First-principles data

[PET-OMAD-S+D3(BJ) (machine-learned potential)] Cs2LiLuCl6 (Fm-3m): volume = 25.7 Å^3/atom
[PW91] PdSe2 (#205): volume = 20.8 Å^3/atom [lab value: PdSe2 (Pbca): volume = 21.20 Å³/atom (diffraction)]
[PET-OMat-S (machine-learned potential)] C54 TiSi2 (#70), (001) biaxial strain, ε = +3%: volume = 14.9 Å^3/atom [lab value: unstrained TiSi2 (Fddd): volume = 14.14 Å³/atom (diffraction)]
[PET-MAD-S 1.6 (machine-learned potential)] ordered Ge2.5Si0.5N4 (#216): volume = 9.6 Å^3/atom
[PET-OMat-S (machine-learned potential)] GaAl2Sb3 (#156): volume = 30.2 Å^3/atom
[DFT (LDA)] Ni7Ge2Si2 (#156): volume = 11.3 Å^3/atom
[DFT (LDA)] PbFeO2 (#123): volume = 13.1 Å^3/atom
[SevenNet-l3i5 (machine-learned potential)] Na2CoGeO4 (#31), (100) biaxial strain, ε = +2%: volume = 14.2 Å^3/atom [lab value: unstrained Na2CoGeO4 (Pc): volume = 13.38 Å³/atom (diffraction)]
[PET-OMat-S (machine-learned potential)] FeCo2CSn (#123): volume = 11.3 Å^3/atom
[DFT-r2SCAN] Co2CuPtAl4 (#1), uniaxial strain ∥ [001]: +1.6%: volume = 12.9 Å^3/atom
[PET-OMat-S (machine-learned potential)] CuAu-I Ga0.5Al0.5As, (001) biaxial strain, ε = +1%: volume = 23.9 Å^3/atom
[DFT-r2SCAN] ZrPt6Si6 (#191): volume = 15.6 Å^3/atom